DFT results

We ran DFT (PBE) on Ni$_{4}$GeSi$_{3}$ (space group Pm) (+1.6% [001] uniaxial strain) and found that its volume is 12.7 Å³ per atom.
When Cd4SSeTe2 (space group Pm, monoclinic) is calculated with Stillinger-Weber (force field), the volume is 29.9 Å³ per atom.
Measurements on Zr (Im-3m) find a volume of 23.72 Å³/atom (diffraction). We ran EAM (force field) on bcc Zr and found that its volume is 22.9 Å³ per atom.
We ran DFT (PBE) on Sr$_{3}$Ti$_{2}$ZrO$_{9}$ (space group P4/mmm) (at p = 4 GPa) and found that its volume is 12.7 Å³ per atom.
As measured, NaH (Fm-3m) has a volume of 14.53 Å³/atom (diffraction). When rock-salt NaH is calculated with DFT-LDA, the volume is 13.0 Å³ per atom.
As measured, unstrained ZnO (P63mc) has a volume of 11.90 Å³/atom (298 K, diffraction). When ZnO (space group P42/mnm) (+1% biaxial strain in the (001) plane) is calculated with PET-MAD-S 1.6 (machine-learned potential), the volume is 12.4 Å³ per atom.
When Ge$_{5}$Si$_{3}$ (space group Pm) is calculated with GFN1-xTB (tight binding), the volume is 23.4 Å³ per atom.
When Hf$_{2}$ZrTiSi$_{4}$ (space group Pm) (+1.6% (010) biaxial strain) is calculated with r2SCAN meta-GGA, the volume is 16.9 Å³ per atom.